1. tetragonal NaFeO2 in I-4m2, no. 119: r2SCAN+U magnetic moment 0.00 μB/atom [expt.: NaFeO2 (R-3m): saturation moment per atom = 1.25 μB (in a saturating field, pulsed-field magnetization to 25 T)]
2. monoclinic SrCaFe2O5 in C2, no. 5: PBE+U magnetic moment 0.00 μB/atom
3. monoclinic Cr3O5 in C2/c, no. 15: r²SCAN magnetic moment 0.00 μB/atom
4. rhombohedral Bi2NiCrO6 in R3, no. 146: r2SCAN+U magnetic moment 0.40 μB/atom